First-principles data

Q: What does LAK give for the (100) face of Pb3Se2Te in Immm (6.7 Å thick)?
A: The work function is 4.49 eV.

Task: estimate the DFT-PBEsol result for GeSb2Te4 in R-3m.
Answer: volume 28.8 Å³ per atom

Q: What does PBE0@PBE give for the (100) face of GeSiN2O in P21 (4.8 Å thick)?
A: The computed smallest direct gap is 4.943 eV.

Task: estimate the SCAN result for a (001) slab of Ta3Ge2Si4 (~13 Å thick ({0001} of the parent hexagonal lattice), outermost Si replaced by Pt).
Answer: density of states within about 0.2 eV of the Fermi level 0.562 states/eV per atom

Task: estimate the r2SCAN+SOC result for Al3GaP4 in P-43m.
Answer: volume 20.5 Å³ per atom

Task: estimate the DFT-PBEsol result for Sc3BiO6 in R3.
Answer: elastic constant C44 70.30 GPa, Poisson's ratio (Hill average) 0.310, longitudinal speed of sound in a polycrystal 6.520 km/s, transverse speed of sound in a polycrystal 3.419 km/s and elastic Debye temperature 490.2 K

Q: What does EAM (force field) give for CrB-type ZrNi (remark: doubtful: it relaxed to a cell whose proportions differ from the given one's by over 8%)?
A: The volume is 15.8 Å³ per atom.
Experimentally, it has a volume of 16.65 Å³/atom (diffraction).

Q: What does r2SCAN+D3(BJ) give for WSeTe in R3m?
A: The computed band gap is 0.99 eV.

Q: What does DFT-PBE give for ordered In0.25Al0.25Ga0.5As in P-42m?
A: The density is 4.812 g/cm³, the mean distance to the nearest neighbour is 2.516 Å, the lattice constant a is 5.849 Å, the lattice constant c is 5.860 Å, the mean distance from Ga to its 4 nearest neighbours is 2.507 Å and the mean distance from Al to its 4 nearest neighbours is 2.496 Å.

Q: What does DFT-PBE give for N substituting for C (next to 3 Nb and 2 Ta) in TaNbC2 in P-6 (16.7% N) (remark: doubtful: the cell's symmetry or starting geometry may have kept it from a lower structure)?
A: The density of states within about 0.4 eV of the Fermi level is 0.502 states/eV per atom.

Q: What does DFT (LDA) give for HfS3 in P21/m?
A: The computed band gap is 0.78 eV.
As measured, it has a band gap of 2.45 eV (monoclinic P2_1/m, single crystal, UV-VIS absorption).

Task: estimate the PET-OMat-S (machine-learned potential) result for the (11-20) face of Cs3HBr2 in P-6m2 (4.9 Å thick).
Answer: surface energy 0.10 J/m²

Q: What does PET-MAD-S 1.6 (machine-learned potential) give for the (001) face of orthorhombic perovskite SrZrO3 in Pnma (11.5 Å thick)?
A: The surface energy is 1.33 J/m².

Task: estimate the DFT-PBE result for Ni2GaBi in Pmn21.
Answer: lattice constant a 4.044 Å, lattice constant b 6.227 Å, lattice constant c 5.178 Å, density 10.09 g/cm³, mean distance to the nearest neighbour 2.536 Å and shortest distance between two atoms 2.455 Å

Task: estimate the PBE+D3(BJ) result for 2H-SnS2 in P-3m1.
Answer: computed band gap 1.23 eV
In experiments on it, the band gap is 2.3 eV (hexagonal).

Task: estimate the DFT (LDA) result for the (100) face of CrNbO4 in I-4m2 (7.7 Å thick).
Answer: ionization potential 5.05 eV

Q: What does DFT (r2SCAN) give for ZrScBC2 in Cmcm?
A: The energy of formation is -0.79 eV per atom.

Q: What does HSE06@PBE give for the (001) face of K2NiF4-type Ba2PbO4 (13.3 Å thick)?
A: The computed smallest direct gap is 3.068 eV.

Q: What does SevenNet-0+D3(BJ) (machine-learned potential) give for GaBNP in P-6m2 (remark: doubtful: it relaxed to a cell whose proportions differ from the given one's by over 8%)?
A: The volume is 14.0 Å³ per atom.

Task: estimate the vdW-DF result for the (0001) surface of V3S4 in P63/m (8.0 Å film).
Answer: work function 4.67 eV

Task: estimate the DFT (r2SCAN) result for the (010) face of YSc2N3 in C2/m (9.9 Å thick).
Answer: surface energy 2.33 J/m²

Q: What does DFT-PBE give for ordered TiTa0.5Nb0.5Ru4Al2 in I4/mmm?
A: The density is 9.248 g/cm³, the mean distance to the nearest neighbour is 2.652 Å, the lattice constant a is 6.137 Å, the lattice constant c is 12.26 Å, the mean distance from Ta to its 8 nearest neighbours is 2.665 Å and the mean distance from Nb to its 8 nearest neighbours is 2.665 Å.

Task: estimate the DFT-PBEsol result for ZrFe6Si3Ge3 in P3m1 (remark: not the ground state).
Answer: density of states within about 0.4 eV of the Fermi level 0.916 states/eV per atom, spin polarisation near the Fermi level -41.89 %, largest spin moment on one atom 1.314 μB and energy of mixing from ZrFe6Ge6 and ZrFe6Si6 in the P6/mmm structure 12.09 meV/atom

Q: What does DFT (r2SCAN) give for beta-Mn2V2O7 in C2/m?
A: The computed band gap is 0.54 eV.
In the lab, Mn2V2O7 (C2/m) shows a band gap of 1.75 eV (beta, monoclinic thortveitite-like, powder, UV-vis diffuse reflectance).

Q: What does PW91 give for the (010) face of Sn2GeSeTe2 in P21/m (8.7 Å thick) (remark: doubtful: it includes the strain energy of another functional's geometry)?
A: The surface energy is 0.25 J/m².

Q: What does DFT-PBE give for O-site N in rutile-type SiO2 (6.25% N substitution)?
A: The net spin moment of the cell is 1 μB.

Q: What does DFT-PBE give for Ge-site Ga in GeSSe in Cc (8.33% Ga substitution)?
A: The lattice constant a is 8.297 Å, the lattice constant b is 8.257 Å, the lattice constant c is 6.185 Å, the mean distance from the doped site to its 4 nearest neighbours is 2.384 Å and the change in volume per atom is -1.321 %.

Task: estimate the DFT (r2SCAN) result for the (110) face of AlSb in F-43m (11.0 Å thick).
Answer: electron affinity 4.28 eV
In experiments on it, the electron affinity is 3.65 eV (single crystal, (110) face, photoelectric threshold minus gap).

Q: What does DFT (LDA) give for the (10-10) face of HfZr2N3 in P-3m1 (11.0 Å thick)?
A: The surface energy is 3.05 J/m².

Q: What does rev-vdW-DF2 give for a sheet of MnFeP2S6 in C2 (2 layers)?
A: The cleavage energy is 0.33 J/m².

Q: What does hybrid DFT (HSE06) give for a two-dimensional structure of Sc2Ge2Se5 in P-3m1 (layer number N = 1)?
A: The ionization potential is 6.38 eV.

Q: What does PBE0@PBE give for the (11-20) face of wurtzite AlAs (16.0 Å thick)?
A: The computed band gap is 2.81 eV.
Experimentally, bulk AlAs (F-43m) has a band gap of 2.2 eV (298 K).